Computed values

compound & symmetry & case & theory & result & measured \\
\hline
ZnIn2GeN4 & I-42m & - & PBE0 & computed direct band gap 2.153 eV & - \\
YScInN$_{3}$ & P3m1 & -1% biaxial strain in the (0001) plane & DD-RSH-CAM & computed direct band gap 3.156 eV & - \\
CdZnSSe & R3m & - & r2SCAN+rVV10 & computed direct band gap 1.048 eV & Cd0.5Zn0.5S0.5Se0.5 (wurtzite, P63mc): band gap 2.43 eV (film, 300 K, optical transmission) \\
Ba$_{2}$Al$_{2}$Se$_{5}$ & P$\bar{3}$m1 & - & DD-r2SCANH & computed direct band gap 3.264 eV & - \\
BSi$_{2}$As & I$\bar{4}$2d & +0.75% biaxial strain in the (001) plane & HSE06 & computed direct band gap 0.617 eV; energy difference ΔE with respect to the unstrained lattice 1.338 meV/atom; mean biaxial stress (tension positive) 1.751 GPa & - \\
K$_{2}$TiCl$_{2}$I$_{4}$ & C2/m & - & evGW@r2SCAN & computed direct band gap 3.800 eV & - \\
PNO & P$\bar{4}$ & - & sX-LDA & computed direct band gap 5.645 eV & - \\
SnS & Pnma & - & WC & computed direct band gap 0.653 eV & smallest direct gap 1.3 eV (orthorhombic) \\
InGaAlP$_{3}$ & P3m1 & - & r2SCAN+D3(BJ) & computed direct band gap 1.585 eV & - \\
M'-LuTaO4 & P2/c & - & HSE06 & computed direct band gap 6.119 eV & - \\
ZrSn$_{2}$O$_{6}$ & P$\bar{3}$1m & on the lattice of ZrGe2O6 & Hartree-Fock & computed direct band gap 16.26 eV & - \\
Pb$_{4}$CdS$_{3}$Se$_{2}$ & I4mm & - & r2SCAN-L & computed direct band gap 0.862 eV & - \\
tetragonal BaO2 & I4/mmm & +3% shear strain between [001] and [110] & OFR2 & computed direct band gap 2.331 eV & - \\
BaAuSeF & P4/nmm & - & HSE06 & computed direct band gap 1.337 eV & - \\
BeZn$_{5}$Se$_{6}$ & P3m1 & - & HSE06 & computed direct band gap 2.644 eV; directionally averaged hole effective mass (harmonic mean) 0.376 m₀ & - \\
HfZr$_{2}$C$_{3}$ & P3m1 & +1.6% biaxial strain in the (0001) plane & rSCAN & computed direct band gap 0.602 eV & - \\